Computed values

| crystal | symmetry | system | theory | remark | formation energy [eV per atom] | experimental value |
|---|---|---|---|---|---|---|
| VOCl (vanadium(III) oxychloride) | Pmmn | - | rev-vdW-DF2 | - | -1.97 | formation enthalpy -607 kJ/mol (298.15 K) |
| Nb$_4$Zr$_3$HfN$_8$ | P-6m2 | - | PBEsol | - | -1.62 | - |
| Ca4Cl5F3 | P-43m | - | PBEsol | - | -2.82 | - |
| Ti$_4$CN | Cmmm | - | PET-MAD-S 1.6 (machine-learned potential) | - | -1.14 | - |
| In2BPSb2 | P3m1 | - | PBE | - | 0.22 | - |
| AlGa$_3$InP$_4$As | Cm | - | PBEsol | - | -0.37 | - |
| Bi$_4$S$_3$Te$_3$ | Cm | freestanding sheet, layer number N = 1 | PET-MAD-S 1.6+D3(BJ) (machine-learned potential) | - | -0.30 | - |
| ZrHf$_3$O$_8$ | I-42m | - | PBEsol | - | -3.52 | - |
| W$_4$RbCsO$_{12}$ | F-43m | - | PBE | doubtful: it includes the strain energy of another functional's geometry | -2.23 | - |
| SnHfSiGeO$_8$ | Cm | - | MACE-MPA-0 (machine-learned potential) | - | -2.42 | - |
| Al3AsSb2 | Imm2 | - | PBEsol | doubtful: it includes the strain energy of another functional's geometry | -0.19 | - |
| orthorhombic zinc chloride | - | - | LDA | - | -1.34 | formation enthalpy -415.1 kJ/mol (at 298 K) |
| GaNaGe$_2$O$_6$ pyroxene | - | - | MACE-MPA-0 (machine-learned potential) | - | -1.92 | - |
| Sc$_3$B$_5$As$_4$P$_4$ | Pm | - | r²SCAN | doubtful: it includes the strain energy of another functional's geometry | -0.37 | - |
| Sn$_3$AlZr$_5$ | P6$_3$/mcm | - | r²SCAN | - | -0.66 | - |
| InAl$_3$Co$_2$Mn$_2$ | Fmmm | - | PBE | - | -0.16 | - |
| BiSbTe3 | C2/m | sheet, 1 layer | PBE+D3 | - | -0.12 | - |
| GaAl$_3$As$_4$ | P-43m | - | PET-OMAD-S (machine-learned potential) | - | -0.40 | - |
| YSc2N3 | I4/mmm | - | PBE | doubtful: it includes the strain energy of another functional's geometry | -1.81 | - |
| GaInSb$_2$ | P3m1 | - | PBEsol | - | -0.06 | - |
| BaS$_3$ (barium trisulfide) | P-42$_1$m | - | PBE | - | -1.08 | - |
| PdTa$_2$S$_6$ | C2/m | - | PET-MAD-S 1.6 (machine-learned potential) | doubtful: it includes the strain energy of another functional's geometry | -1.01 | - |
| rock-salt scandium bismuthide | - | - | PBEsol | - | -0.75 | - |
| Na6B2Se5S | P1 | - | r2SCAN+D3(BJ) | - | -1.01 | - |
| Ga$_2$InScO$_6$ | P-3m1 | - | SevenNet-l3i5 (machine-learned potential) | - | -2.20 | - |
| VNbTa$_2$Ti$_2$Si$_{12}$ | C2 | - | PBEsol | - | -0.63 | - |
| BN | P-6m2 | - | PET-MAD-S 1.6 (machine-learned potential) | doubtful: it includes the strain energy of another functional's geometry | -1.41 | BN (phase not stated): formation enthalpy -254.4 kJ/mol, or -1.318 eV/atom (298 K) |
| Tl$_2$KCsO$_2$ | P-1 | - | PBEsol | - | -0.97 | - |
| Ga4PAs2Sb | Cm | - | PBE | doubtful: it includes the strain energy of another functional's geometry | -0.27 | - |
| Sn$_3$Ti$_2$S$_5$Se$_5$ | P3m1 | - | LDA | doubtful: it includes the strain energy of another functional's geometry | -0.73 | - |
| Sn$_3$TiS$_4$Te$_3$Se | Cm | - | PET-OMat-S (machine-learned potential) | - | -0.45 | - |
| NbLi$_3$Te$_2$S$_2$ | Cmm2 | - | TPSS | - | -0.92 | - |